Compound	Space group	Case	Method	Remark	Result	measured
LuScTa2O8	P2	neutral Ta vacancy (site 1 of 2), 24-atom cell, from the pure elements	DFT-PBEsol	-	energy of formation 18.99 eV	-
SnGe2SeTe2	P3m1	(11-20) surface, 6.4 Å film	DFT (LDA)	doubtful: the cell's symmetry or starting geometry may have kept it from a lower structure	calculated minimum direct band gap 0.707 eV	-
Ge1 S1 Se1	-	neutral selenium-on-sulfur antisite in a sheet, 48-atom supercell	DFT-PBE	-	thickness between the outermost atoms 3.103 Å; average outward movement of the atoms coordinating the defect site 0.013 Å; maximum host-atom displacement 0.040 Å	-
orthorhombic Al1 Co2 Ir1	Immm, No. 71	-	PET-OMat-S (machine-learned potential)	-	polycrystalline shear modulus in the Voigt-Reuss-Hill approximation 83.15 GPa; isotropic Young's modulus in the Voigt–Reuss–Hill (VRH) scheme 217.7 GPa; Poisson's ratio from the Hill-averaged bulk and shear moduli 0.309; longitudinal wave velocity of the polycrystalline aggregate 5.201 km/s; transverse sound velocity v_t of the polycrystalline aggregate 2.733 km/s; Debye temperature Θ_D from the average sound velocity 391.4 K	-
CaZrO3	P3m1	(11-20) surface, 5.3 Å film	DFT-PBE	-	ionization potential (IP) 4.96 eV	-
cubic boron nitride (110)	F-43m, No. 216	thickness t = 7.6 Å	HSE06@PBE	-	calculated energy band gap 3.94 eV	bulk BN (zinc blende, F-43m): band gap 6.36 eV (8 K, luminescence excitation spectroscopy)
C2 Nb1 S4 Ta3	-	two-dimensional structure	MACE-MPA-0 (machine-learned potential)	-	mixing energy relative to isostructural Nb2CS2 and Ta2CS2 sheets -5.999 meV/atom	-
monoclinic Mo1 S3 Se3 W2	Cm, No. 8	two-dimensional structure, number of layers: 1	DFT-HSE06	-	calculated minimum direct band gap 2.299 eV	-
monoclinic ordered Ga0.8Al0.2As	Cm, No. 8	neutral gallium-site vacancy (site 4 of 4), 30 atoms per supercell, pure elements as reference	PET-OMAD-S (machine-learned potential)	-	energy of formation 3.19 eV	-
BiSbAs2O10	P-1	-	DFT-PBEsol	-	electron band mass 0.61 m_e	-
bcc indium	-	-	WC	-	DOS near E_F (about ±0.4 eV) 0.496 states/eV per atom; ħω_p (directional average) 9.841 eV; ⟨ρλ⟩ (orientational average) 7.571 10⁻¹⁶ Ω m²	In (I4/mmm): plasma energy 10.9 eV (unrestricted Drude plus two-Lorentz fit)
tetragonal Ba1 Cu1 Fe1 O5 Y1	P4mm, No. 99	-	DFT (LDA)	-	maximum local spin moment 3.128 μ_B	-